First-principles data

MACE-MPA-0 (machine-learned potential) predicts that TaNb2VO10 (space group P-4) (-1.2% biaxial strain in the (001) plane) (remark: doubtful) has a strain energy per atom of 1.931 meV/atom and a ⟨σ_∥⟩ (tension positive) of -1.500 GPa.
PBE predicts that K2CuAs (space group Cmcm) (remark: doubtful) has an ε_s of 12.1.
r²SCAN gives a sheet of FeSe (remark: doubtful) a work function of 4.48 eV.
revTPSS gives Sn2GeSiO8 (space group Pm) a m_e* of 0.23 m_e.
SevenNet-l3i5+D3(BJ) (machine-learned potential) predicts that stishovite (silicon dioxide) (at 12 GPa) has a cell volume per atom of 7.6 Å³ per atom. In the lab, SiO2 (P42/mnm) at ambient pressure shows a volume of 7.75 Å³/atom (diffraction).
SevenNet-0 (machine-learned potential) gives Sc2GaAlO6 (space group No. 187) (-3.6% biaxial strain in the (11-20) plane, other dimensions held) a strain energy per atom of 39.31 meV/atom and a ⟨σ_∥⟩ (tension positive) of -17.24 GPa.
PET-OMAD-S (machine-learned potential) predicts that AgCu2Sn (space group No. 187) (-1.6% biaxial strain in the (0001) plane) has a cell volume per atom of 17.0 Å³ per atom.
LDA predicts that CoNiSi4 (space group No. 166) (+0.75% uniaxial strain along [0001]) has a mean density of states in a window of roughly ±0.2 eV centred on E_F of 0.177 states/eV per atom, a strain energy per atom of 0.596 meV/atom and a stress along the uniaxial loading direction (positive for tension) of 2.150 GPa.
MACE-MPA-0+D3(BJ) (machine-learned potential) gives Yb2SO (space group No. 123) a modulus of rigidity (Hill average) of 46.84 GPa, a polycrystalline Young's modulus (Hill) of 122.7 GPa, a single-crystal elastic constant C11 of 187.1 GPa, a single-crystal elastic constant C12 of 103.1 GPa, a single-crystal elastic constant C13 of 39.55 GPa and a single-crystal elastic constant C33 of 231.3 GPa.
PBE gives CoAuIn2 (space group No. 65) (+1% biaxial strain in the (100) plane) (remark: doubtful) a total magnetic moment per atom of 0.27 μB per atom.
PBE gives In2HfZrSi2 (space group No. 164) a heat of formation of 0.02 eV/atom.
rigid-ion Morse (force field) predicts that hexagonal Gd2O3 (space group P-3m1) (+0.8% uniaxial strain along [0001]) has a cell volume per atom of 14.9 Å³ per atom. Experiment gives unstrained Gd2O3 (Ia-3) a volume of 15.70 Å³/atom (diffraction).
PET-OMAD-S (machine-learned potential) gives a sheet of MoS2 (+1.6% uniaxial strain in its plane, at right angles to a shortest lattice vector, other dimensions held) (remark: without LO-TO splitting) a maximum zone-center phonon frequency (no LO-TO splitting) of 458 cm-1.
PBE+D3(BJ) predicts that Ge4Si5C3 (space group No. 156) (at 4 GPa) (remark: doubtful) has a mean density of states in a window of roughly ±0.4 eV centred on E_F of 0.159 states/eV per atom.
PBEsol gives Cu2MnSnS4 (copper manganese tin sulfide) (space group No. 42) a total magnetic moment per atom of 0.00 μB per atom. When Cu2MnSnS4 (I-42m) is measured, the saturation moment per atom is 0.5875 μB (in a saturating field, 1.4 K, vibrating-sample magnetometry).
PET-OMat-S (machine-learned potential) predicts that a two-dimensional crystal of BiTaSe4 (-1% uniaxial strain in its plane, at right angles to a shortest lattice vector) has a strain energy per atom of 0.611 meV/atom and a σ_2D (uniaxial, tensile positive) of -0.462 N/m.